When Nb$_{3}$MoN$_{4}$ [#221] is calculated with revPBE (remark: doubtful), the density of states within about 0.2 eV of the Fermi level is 0.530 states/eV per atom.
We ran LDA+U on FeTaO2S2 [P2/m] (on the lattice of FeTaO2Se2) and found that its density of states within about 0.4 eV of the Fermi level is 0.239 states/eV per atom, its spin polarisation near the Fermi level is 38.48 % and its largest spin moment on one atom is 3.613 μB.
We ran PBE on Li$_{2}$Sb [#129] and found that its density of states within about 0.2 eV of the Fermi level is 0.249 states/eV per atom.
When nichromite (nickel chromite) is calculated with PBEsol, the density of states within about 0.4 eV of the Fermi level is 0.506 states/eV per atom, the spin polarisation near the Fermi level is 97.49 % and the largest spin moment on one atom is 2.225 μB. In the lab, NiCr2O4 (Fddd) shows an ordered moment of 1.83 μB (for Ni, 2 K, neutron powder diffraction).
We ran rSCAN on hexagonal yttrium oxide [#164] and found that its calculated smallest direct gap is 5.086 eV. When Y2O3 (Ia-3) is measured, the optical gap is 5.61 eV (polycrystal, Tauc analysis of the UV absorption edge).
We ran PBEsol on a 2D form of In$_{2}$Ga$_{2}$SSe$_{3}$ (remark: doubtful) and found that its hole mass (harmonic mean over directions) is 3.063 m_e.
We ran SevenNet-0 (machine-learned potential) on Ta$_{4}$NbC$_{5}$ [#166] (uniaxial strain ∥ [0001]: -3%) and found that its volume is 11.2 Å³/atom.
When W$_{3}$Mo$_{2}$C$_{5}$ [#8] (biaxially strained by +0.75% in the (100) plane) is calculated with SevenNet-0 (machine-learned potential), the volume is 10.6 Å³/atom.
When CePdGa$_{6}$ [#123] (biaxially strained by -2% in the (100) plane) is calculated with r2SCAN, the lattice constant c is 7.651 Å, the density is 7.623 g/cm³, the mean distance to the nearest neighbour is 2.571 Å, the shortest distance from Pd to its first shell of neighbours is 2.528 Å, the longest distance from Pd to its first shell of neighbours is 2.576 Å and the strain normal to the (100) plane is 2.278 %. Experiment gives unstrained CePdGa6 (layered tetragonal, P4/mmm) a = 4.345, c = 7.917 Å (single crystal X-ray diffraction).
We ran r2SCAN+D3(BJ) on a 2D form of LiGaSSe (remark: doubtful: the cell's symmetry or starting geometry may have kept it from a lower structure) and found that its calculated band gap is 0.00 eV.
When TiSnS$_{4}$ [#74] (uniaxial strain ∥ [010]: -0.5%) is calculated with PBE, the energy relative to the unstrained cell is 0.131 meV/atom and the uniaxial stress, positive in tension is -0.289 GPa.
When orthorhombic ruthenium ditelluride is calculated with TPSS, the calculated smallest direct gap is 1.052 eV.